Computed values

compound & space group & system & expt. & functional & remark & result \\
\hline
rhombohedral ordered Hf₀.₂₅Zr₀.₇₅O₂ & R-3m & - & - & SevenNet-0 (machine-learned potential) & - & lowest optical phonon at the zone centre (negative if imaginary) 77.53 cm⁻¹ \\
B11 TiAg & - & - & - & EAM (force field) & - & lowest optical phonon at the zone centre (negative if imaginary) 84.42 cm⁻¹ \\
tetragonal lead titanium oxide (PbTiO₃) & P4mm & (001) plane strained biaxially by +1.2% & - & DFT-LDA & doubtful & lowest optical phonon at the zone centre (negative if imaginary) 20.00 cm⁻¹ \\
PrHg2 & P6/mmm & - & - & CHGNet 0.3.0 (machine-learned potential) & not the ground state & lowest optical phonon at the zone centre (negative if imaginary) 11.41 cm⁻¹ \\
platinum selenide (PtSe₂) & - & 2D form, cell parameters taken from HfSe₂ & - & r2SCAN meta-GGA & - & lowest optical phonon at the zone centre (negative if imaginary) 175.5 cm⁻¹ \\
trigonal Ga₄TeSe₂S & P3m1 & - & - & PBE+D3(BJ) & - & lowest optical phonon at the zone centre (negative if imaginary) 19.56 cm⁻¹ \\
ZrTiSiGe & Pmmm & - & - & PET-MAD-S 1.6 (machine-learned potential) & - & lowest optical phonon at the zone centre (negative if imaginary) -108.4 cm⁻¹ \\
cubic barium zirconium lead oxide (Ba₂ZrPbO₆) & Fm-3m & (111) plane strained biaxially by -2% & - & DFT (PBEsol) & - & lowest optical phonon at the zone centre (negative if imaginary) -115.5 cm⁻¹; mean electronic relative permittivity 5.133; long-wavelength refractive index (mean over directions) 2.265; birefringence (extraordinary less ordinary index) 0.028 \\
tetragonal gadolinium bismuth vanadium oxide (GdBiV₂O₈) & I-4m2 & - & - & MACE-MPA-0 (machine-learned potential) & - & lowest optical phonon at the zone centre (negative if imaginary) 75.23 cm⁻¹ \\
rhombohedral sodium chromium selenide (NaCrSe₂) & R-3m & strained +4.5% in shear between [0001] and [1-100] & - & PET-OMat-S (machine-learned potential) & - & lowest optical phonon at the zone centre (negative if imaginary) 94.70 cm⁻¹ \\
Ag2Li2Ta3NbO12 & R3 & - & - & SevenNet-0 (machine-learned potential) & - & lowest optical phonon at the zone centre (negative if imaginary) 63.23 cm⁻¹ \\
monoclinic titanium platinum nickel silicide (TiPt₂NiSi₄) & Pm & - & - & PET-OMat-S (machine-learned potential) & - & lowest optical phonon at the zone centre (negative if imaginary) 75.00 cm⁻¹ \\
orthorhombic SnSi₂Ge₃ & Imm2 & (001) plane strained biaxially by +1.2% & - & MACE-MPA-0 (machine-learned potential) & - & lowest optical phonon at the zone centre (negative if imaginary) 75.56 cm⁻¹ \\
trigonal Y₂O₂S & - & - & - & MACE-MPA-0 (machine-learned potential) & - & lowest optical phonon at the zone centre (negative if imaginary) 122.9 cm⁻¹ \\
cubic platinum antimonide (PtSb₂) & Pa-3 & cell parameters taken from AuSb₂ & - & r2SCAN meta-GGA & - & lowest optical phonon at the zone centre (negative if imaginary) 71.67 cm⁻¹ \\
trigonal aluminum oxide (Al₂O₃) & P-3m1 & - & - & DFT (PBEsol) & - & lowest optical phonon at the zone centre (negative if imaginary) 113.1 cm⁻¹ \\
orthorhombic tungsten ruthenium iridium oxide (WRuIr₂O₈) & Cmmm & - & - & DFT (PBE) & - & lowest optical phonon at the zone centre (negative if imaginary) -85.31 cm⁻¹ \\
tetragonal holmium silver telluride (HoAgTe₂) & I4₁/amd & - & - & MACE-MPA-0 (machine-learned potential) & - & lowest optical phonon at the zone centre (negative if imaginary) -36.62 cm⁻¹ \\
trigonal titanium niobium molybdenum nitride (TiNb₂Mo₃N₆) & P3m1 & - & - & PET-OMAD-S (machine-learned potential) & - & lowest optical phonon at the zone centre (negative if imaginary) 90.53 cm⁻¹ \\
tetragonal bismuth ruthenium aluminum oxide (Bi₂RuAlO₆) & P4/mmm & - & - & SevenNet-0 (machine-learned potential) & - & lowest optical phonon at the zone centre (negative if imaginary) -249.2 cm⁻¹ \\
WO3 & Pm-3m & -1.5% biaxial strain in the (001) plane & - & PET-OMat-S (machine-learned potential) & - & lowest optical phonon at the zone centre (negative if imaginary) -130.4 cm⁻¹ \\
rhombohedral Ag-Cu-Al compound AgCu₂Al & R-3m & - & - & PET-MAD-S 1.6 (machine-learned potential) & - & lowest optical phonon at the zone centre (negative if imaginary) 73.07 cm⁻¹ \\
rhombohedral B₂O₃ & R-3c & - & - & rev-vdW-DF2 & - & lowest optical phonon at the zone centre (negative if imaginary) 43.41 cm⁻¹ \\
rhombohedral ordered CdSe₀.₅Te₀.₅ & R3m & - & - & PBE+D4 & - & lowest optical phonon at the zone centre (negative if imaginary) 26.74 cm⁻¹ \\
hexagonal MoSSe & P-6m2 & (0001) plane strained biaxially by -2% & - & PBE+D3(BJ) & - & lowest optical phonon at the zone centre (negative if imaginary) 36.14 cm⁻¹ \\
orthorhombic tin sulfide (SnS) & Pnma & +2% [001] uniaxial strain & - & DFT (PBEsol) & - & lowest optical phonon at the zone centre (negative if imaginary) 39.75 cm⁻¹ \\
hexagonal WMoS₂Se₂ & P-6m2 & +1.5% [1-100] uniaxial strain, lateral dimensions fixed & - & PBE+D3(BJ) & - & lowest optical phonon at the zone centre (negative if imaginary) 28.10 cm⁻¹ \\
rhombohedral Cs₂Cd₂Br₃F₃ & R-3m & - & - & SevenNet-0 (machine-learned potential) & - & lowest optical phonon at the zone centre (negative if imaginary) -38.94 cm⁻¹ \\
tetragonal BaTiO₃ & P4mm & +0.5% [001] uniaxial strain & unstrained BaTiO3 (P4mm): refractive index 2.39 (single crystal, wavelength not explicitly stated), size of the birefringence 0.064 (single crystal, at 600 nm); unstrained BaTiO3 (tetragonal perovskite, P4mm): electronic permittivity 5.3 (single crystal, ellipsometry) & DFT (PBE) & - & lowest optical phonon at the zone centre (negative if imaginary) -117.0 cm⁻¹; mean electronic relative permittivity 5.867; long-wavelength refractive index (mean over directions) 2.422; birefringence (extraordinary less ordinary index) -0.211 \\
SrPbF4 & P4/mmm & - & - & PET-MAD-S 1.6 (machine-learned potential) & - & lowest optical phonon at the zone centre (negative if imaginary) 76.77 cm⁻¹ \\
cubic strontium titanium lead oxide (Sr₂TiPbO₆) & Fm-3m & - & - & DFT (PBEsol) & - & lowest optical phonon at the zone centre (negative if imaginary) -172.2 cm⁻¹ \\
α-Hf & - & - & - & PET-OMAD-S (machine-learned potential) & - & lowest optical phonon at the zone centre (negative if imaginary) 76.23 cm⁻¹ \\